Task: estimate the HSEsol result for MgZnO2 (P-4m2).
Answer: calculated least direct gap 3.66 eV, density 4.36 g/cm³ and energy above competing phases 78 meV/atom
Experimentally, MgZnO2 (alloy, P63mc) has a band gap of 4.5 eV (film).

Task: estimate the r²SCAN, at 300 K with vibrations result for Y5Th3B20 (P1).
Answer: volume at 300 K with vibrations by r2SCAN 12.98 Å³ per atom

Q: What does B3LYP give for Ti9Sn4O26 (I41/amd)?
A: The calculated band gap is 3.85 eV.

Q: What does HSE give for Tl2Ca2O5 (C2/m) (temperature: 300)?
A: The lattice thermal conductivity along c at 300 K by the Boltzmann equation in HSE06 is 1.44 W/(m K).